DFT results

Q: What does r²SCAN give for a neutral O monovacancy in NaBiNi₂O₆ (P312) (μ_O at the O-rich limit)?
A: The defect formation energy is 1.7 eV.

Task: estimate the VASP (PBEsol) result for beryllium-doped BAs containing 40 mol% BP, with a dopant concentration of 10^19.7 cm⁻³, after growth in 10^0 bar of hydrogen at 900 °C and anion share 0.2.
Answer: decimal logarithm of the hole number density per cubic centimetre 19.70, acceptor level EA 0.0556 eV, log₁₀ solid solubility (cm⁻³) 19.66 and dopant supersaturation 0.0183 eV

Task: estimate the r²SCAN result for SrPd₆Bi (P4/mmm).
Answer: density ρ 10.85 g/cm3, decomposition energy ΔEd (compound minus competing phases) 85 meV atom⁻¹, atomisation energy per atom 3.89 eV/atom and density of states at the Fermi energy 0.45 per eV per atom

Task: estimate the drift-diffusion with the PBEsol/HSE06 barrier result for HfN on 2.5 nm HfO2 and 0.4 nm SiO2, cap plane with 2 Al, oxygen plane with 2 N.
Answer: Vth 0.921 V

Q: What does r²SCAN give for LaIrInSnGe (P4/nmm)?
A: The formation enthalpy is -0.7 eV/atom.

Task: estimate the RPBE result for HfFe₂Si₂(001) (I4/mmm) (remark: relaxed again to a c axis 12% shorter than its try's).
Answer: E_ads(H) from RPBE -0.15 eV, E_ads(N) from RPBE -0.86 eV and DFT-RPBE ΔΔE_ads(H − N) 0.72 eV

Q: What does r²SCAN give for TbTh₂Al₆ (Cmmm)?
A: The average volume per atom is 23 Å^3/atom.

Q: What does r2SCAN+rVV10 give for vacancy-ordered double perovskite cesium hexachlorotitanate?
A: The average volume per atom is 29 Å^3/atom.
Experimentally, Cs2TiCl6 (Fm-3m) has a volume of 29.64 Å³/atom (diffraction).

Task: estimate the r²SCAN result for Si: silicon with 1 Ni, 1 P and 2 H added, and 2 Si removed, structure ccda9c.
Answer: energy relative to the starting structure -0.40 eV

Q: What does r²SCAN give for CaLaGe₃(010) (Cmcm)?
A: The WF is 2.2 eV.

Q: What does r2SCAN+rVV10 give for B1 cadmium oxide?
A: The density ρ is 8.28 g/cm3, the decomposition energy ΔEd (compound minus competing phases) is -347 meV atom⁻¹ and the atomisation energy per atom is 3.40 eV/atom.
When it is measured, the density is 8.15 g/cm³ (rock-salt) and the cohesive energy is 3.2 eV per atom (rocksalt).

Q: What does HSE06+D3 give for copper aluminum disulfide (CuAlS₂) (R3m)?
A: The formation enthalpy is -0.8 eV/atom.

Q: What does r²SCAN give for AuBe5-type UPt₅?
A: The average volume per atom is 17 Å^3/atom.

Q: What does r²SCAN give for La₂MgNi₂ (P4/mbm)?
A: The formation enthalpy is -0.2 eV/atom.

Q: What does r²SCAN give for Zr₂Cu₄As₅ (I4/mmm)?
A: The net magnetization is 0.0 μ_B/atom.

Q: What does drift-diffusion with HSE06 capture coefficients and radiative matrix elements give for Be incorporated in a 4-nanometer Ga₂₃In₁₃N₃₆ film?
A: The log10 internal QE at 10 A/cm^2 drive is -0.309 %.

Task: estimate the DFT code (PBEsol) result for GaAs: GaAs with 3 As removed, in charge state −1, structure 63fc71.
Answer: energy relative to the starting structure -0.08 eV

Task: estimate the a hybrid's calculation of manganese's light (HSE06 ΔSCF on r2SCAN+U's structure, scaled to measurement) result for zinc hexafluorostannate (ZnSnF₆) (Pn3̄) (ion: Mn2+).
Answer: photon energy of Mn(II) emission 2.35 eV

Q: What does learned potential, on a structure that it relaxed and DFT didn't give for half-Heusler MgNiSb(111) (F4̄3m)?
A: The C adsorption energy from a machine-learned potential (structure relaxed with the same potential) is 3.60 eV, the ΔE_ads of CH₃ (ML potential for both geometry optimisation and energy) is 0.42 eV and the carbon adsorption energy minus CH₃ adsorption energy, relaxed and evaluated with a machine-learning interatomic potential is 3.18 eV.

Task: estimate the r²SCAN result for B1 sodium hydride.
Answer: average volume per atom 14 Å^3/atom
When it is measured, the volume is 14.53 Å³/atom (diffraction).

Q: What does r²SCAN give for V₆C₂N (P3̄1m)?
A: The formation enthalpy is -0.8 eV/atom.

Task: estimate the r²SCAN result for Ca₂Ag₃TaO₆ (C2/m).
Answer: density ρ 6.16 g/cm3, decomposition energy ΔEd (compound minus competing phases) -4 meV atom⁻¹ and atomisation energy per atom 5.30 eV/atom

Q: What does VASP (PBE) give for the Cu/Pd(100) system at a growth temperature of 370 K and a deposition flux of 0.001 monolayers/s?
A: The terrace diffusion barrier is 0.666 eV, the downward interlayer diffusion barrier is 0.515 eV, the log10 island density (cm^-2) is 12.06, the exposed seed area fraction after 1 ML of deposition is 0.468 % and the share of atoms swapped into the seed layer is 1.40 %.

Task: estimate the r2SCAN+D4 result for GdIBrCl (P1̄).
Answer: average volume per atom 38 Å^3/atom